First-principles data

With DFT (LDA), we obtain for ZrNbB4 (space group Pmmm) (1 + 1 superlattice) a density of states N(E) averaged over approximately E_F ± 0.4 eV of 0.246 states/eV per atom.
With mBEEF, we obtain for Ca₃Si₅ (space group P6̄2m) a density of states N(E) averaged over approximately E_F ± 0.2 eV of 0.316 states/eV per atom.
Calculations on NaAg2InCl6 (space group R3) (-3% biaxial strain in the (0001) plane) with DFT-r2SCAN yield an energy relative to the unstrained structure of 6.554 meV per atom and a mean in-plane normal stress in the tension-positive convention of -1.409 GPa.
In the lab, ScCo2Sn (Fm-3m) at ambient pressure shows a volume of 14.81 Å³/atom (diffraction). With OFR2, we obtain for full-Heusler ScCo₂Sn (at 15 GPa) a mean atomic volume of 13.3 Å³ per atom.
Calculations on ZrCuSn (space group P6₃mc) (+1% biaxial strain in the (0001) plane) with DFT-PBEsol yield a density of states N(E) averaged over approximately E_F ± 0.2 eV of 0.361 states/eV per atom, an energy relative to the unstrained structure of 2.487 meV per atom and a mean in-plane normal stress in the tension-positive convention of 2.302 GPa.
Calculations on BaCu₂Al (space group R3̄m) (+0.75% uniaxial strain along [0001]) with DFT (LDA) yield a density of states N(E) averaged over approximately E_F ± 0.2 eV of 0.511 states/eV per atom, a mean carrier speed at the Fermi energy of 5.667 10⁵ m/s, an energy relative to the unstrained structure of 0.269 meV per atom and a uniaxial stress σ (positive in tension) of 0.597 GPa.
Calculations on In₄P₂NSb (space group P3m1) with DFT-HSE06 yield a ΔE_f of 0.02 eV per atom.
With DFT-r2SCAN, we obtain for FeN₄ (space group P1̄) (-3% biaxial strain in the (001) plane, other dimensions held) (remark: without LO-TO splitting) a highest optical phonon frequency at Γ of 1281 1/cm.
With DFT-r2SCAN, we obtain for ordered BaSe₂.₅S₀.₅ (space group C2) (remark: doubtful: the cell and its end members may not have kept one structure) an energy relative to the composition-weighted average of BaS₃ and BaSe₃ in their Aea2 forms of 23.42 meV per atom.
Calculations on ZrCuIn (space group P63/mmc) with r2SCAN+rVV10 yield a ΔE_f of -0.30 eV per atom.
With DFT-PBEsol, we obtain for AlB2As2Sb (space group Imm2) a lowest ω_opt(Γ) (< 0 if imaginary) of 76.80 1/cm.
With DFT-HSE06, we obtain for BaSrAgBi (space group F4̄3m) a mean atomic volume of 35.3 Å³ per atom.
With DFT-r2SCAN, we obtain for ordered AgAlSTe₀.₅Se₀.₅ (space group P1) a mass density of 4.635 g cm⁻³, a nearest-neighbor distance averaged over all atoms of 2.399 Å, an a of 5.902 Å, a unit-cell parameter b of 6.042 Å, a lattice constant c of 6.756 Å and an average nearest-neighbor distance at the 4-coordinate Ag site of 2.661 Å.
With PET-OMAD-S (machine-learned potential), we obtain for CsRbS (space group P4₂/mmc) a G_VRH of 3.94 GPa, a modulus of elasticity (Hill average) of 10.99 GPa, a stiffness matrix element C11 of 23.25 GPa, a stiffness matrix element C12 of 16.60 GPa, a stiffness matrix element C13 of 12.83 GPa and a stiffness matrix element C33 of 28.01 GPa.
With MS2, we obtain for ordered Ba₀.₂₅Sr₀.₅Ca₀.₂₅O (space group Cmmm) (-2.4% biaxial strain in the (001) plane, other dimensions held) an energy relative to the unstrained structure of 14.91 meV per atom and a mean in-plane normal stress in the tension-positive convention of -5.866 GPa.
With DFT-HSE06, we obtain for Ti₄NiPd (space group P4/mmm) a calculated E_gap of 0.00 eV.
With DFT-PBEsol, we obtain for Ag₃CuAl₂ (space group P3m1) (remark: doubtful) a phonon-limited electrical resistivity ρ_c at room temperature of 7.524 μΩ·cm.
With DFT-PBEsol, we obtain for ZrRuTe (space group F-43m) a bulk modulus B_0 of 157 GPa.
Calculations on CuGaAl (space group P4/nmm) with PET-MAD-S 1.6 (machine-learned potential) (remark: without LO-TO splitting) yield a highest optical phonon frequency at Γ of 308 1/cm.
Calculations on RbSc2Cl7 (space group Cmmm) (+3% biaxial strain in the (001) plane) with r2SCAN+D3(BJ) yield a lowest ω_opt(Γ) (< 0 if imaginary) of 41.41 1/cm, a one-third of the trace of the high-frequency dielectric tensor of 3.402 and a mean long-wavelength refractive index of 1.845.
Calculations on Hf₄InC₂As (space group P6̄m2) with DFT-PBEsol yield a mean atomic volume of 16.4 Å³ per atom.
With DFT-r2SCAN, we obtain for AuSn2Bi (space group C2/m) a density of states N(E) averaged over approximately E_F ± 0.4 eV of 0.488 states/eV per atom and a highest Γ-point phonon frequency of the simulation cell of 119.0 1/cm.
With DFT-PBEsol, we obtain for K₅AuI₃Br (space group Cm) a mean atomic volume of 40.1 Å³ per atom.
With optPBE-vdW, we obtain for RbZnInBr₆ (space group P312) an electron effective mass m* of 0.52 m_0.